Formula	Symmetry	Case	Functional	Remark	Result	observed
BeO	Fm-3m	-	r²SCAN	-	self-trapping energy of the hole polaron 0.80 eV; self-trapped hole level depth 2.32 eV; O-centered hole polaron level depth 2.32 eV	-
PbThI₆	P3̄1c	-	DD-r²SCANH with spin-orbit coupling	-	theoretical band gap 3.96 eV	-
VW8In	R3m	-	r²SCAN	-	Wulff shape elongation 1; flatness of the crystal's equilibrium form 1.16; average surface energy γ_avg of the Wulff particle 2.93 J m-2; formation energy of a 5 nm nanoparticle 0.489 eV/atom	-
ZnBeO₂	Pmc2₁	-	a fit to the RPA's screening (on r²SCAN's bands)	-	inverse screening length 1.48 Å⁻¹	-
La₂Se₃	Pnma	-	HSE06	-	theoretical band gap 1.13 eV	La2Se3 (I-43d): band gap 2.3 eV
SrMg₂As₂	Pnma	-	r²SCAN	-	magnetic moment per atom 0.00 μ_B/atom	-
WSi₂	C2/m	-	PBEsol	-	magnetic moment per atom 0.00 μ_B/atom	-
Ba₃Sr₄IClF₁₂	P6̄	-	r²SCAN	-	magnetic moment per atom 0.00 μ_B/atom	-
Sc₂ZrN₃	I4/mmm	-	r²SCAN	-	mean atomic volume 11.6 Å³ per atom	-
BeRh₂S₄	Fd3̄m	-	r²SCAN	-	magnetic moment per atom 0.00 μ_B/atom	-
Y2Si2O7	P21/m	(012) surface	r²SCAN	-	γ_surf 1.22 J m-2	-
K₄Zn₅Mo₆O₂₅	R3	-	r²SCAN	-	calculated density 3.44 g/cm^3; cohesive energy of the solid 4.88 eV/atom	-
SrRhAl₂	Cmcm	elements: metals	r²SCAN	-	energy cost of the most favourable interchange of two atoms of different species 1.90 eV	-
FeB	I4₁/amd	(0 0 1) slab	r²SCAN	-	E_vac − E_F 4.50 eV	FeB (Pnma): work function 3.6 eV
CsOH·3H₂O	P2₁/c	-	r²SCAN+rVV10	-	theoretical band gap 5.33 eV	-
Sc₂Hf₃B₂C₄	Cmcm	(1 3 1) slab	r²SCAN	-	γ_surf 1.89 J m-2	-
CuV₂O₆	P2₁/c	-	HSE06	-	mean atomic volume 13.4 Å³ per atom	-
CaCdBe(SO₄)F₄	I4̄m2	-	HSEsol	-	magnetic moment per atom 0.00 μ_B/atom	-
Pa₃C₂As	P6₃/mmc	-	r²SCAN	-	heat of formation -0.73 eV/atom	-
SrCa₂WO₆	R3	-	HSE06	without LO-TO splitting	maximum zone-center phonon frequency (no LO-TO splitting) 837 cm-1	-
Ni₆IrCu	Cmmm	-	r²SCAN	-	shear modulus G 100 GPa; Young's modulus 261 GPa	-
Hf₂Zn₂GeSi	Pmn2₁	-	r²SCAN	-	K_0 133 GPa	-
Ba₂Y₂Sc₆In₄O₃	I4/mmm	-	r²SCAN	-	heat of formation -1.44 eV/atom	-
BaRuO₃	P3	-	r²SCAN	-	maximum local moment m_max 0.69 Bohr magnetons; magnetisation μ_0M 0.00 T; energy advantage of parallel spin alignment over the best alternative arrangement -27 meV per magnetic atom	BaRuO3 (3C cubic perovskite, Pm-3m): saturation moment per atom 0.16 μB
CdZnO₂	Pna2₁	-	r²SCAN+rVV10	-	K_0 131 GPa	-
NH₄SmI₄	P2/c	-	HSE06	4f levels left out	theoretical minimum direct energy gap 4.14 eV; theoretical energy gap including spin-orbit interaction 3.91 eV	-
Zr₃TaN₄	Pm3̄m	(1 1 0) slab	PBEsol	-	γ_surf 2.23 J m-2	-
Rh₃SbTe₂	Cmcm	(1 0 0) slab	r²SCAN	-	H adsorption energy (r2SCAN) -0.25 eV	-
NbPdTe₄	P4/mcc	-	r²SCAN+rVV10	-	magnetic moment per atom 0.00 μ_B/atom	-
Cd₁₁Zn₁₂BeO₂₄	R3	-	B3LYP	-	theoretical band gap 2.00 eV	-
Sr₄MnO₆	R3̄c	-	PBEsol	-	mean atomic volume 14.1 Å³ per atom	-
NiCo₃Sn₆Te₆	R3̄	(101̄1) slab, slab: large	the study of adsorption in BEEF-vdW (on RPBE's structures)	-	BEEF-vdW ensemble uncertainty in the H adsorption energy 0.08 eV; BEEF-vdW ensemble uncertainty in the O adsorption energy 0.34 eV; BEEF-vdW error estimate for the adsorption energy of hydrogen relative to that of oxygen 0.33 eV	-